DFT results

r2SCAN+U run on Zn2Ni3O8 in P63mc finished: electron mass (in the ab plane) = 1.2 m_e, electron mass (along c) = 1.2 m_e
r2SCAN meta-GGA run on FePd3 in Pmmn finished: formation energy = -0.15 eV per atom; vs experimental value: FePd3 (Pm-3m): formation enthalpy = -0.1658 eV/atom (high-temperature direct synthesis calorimetry)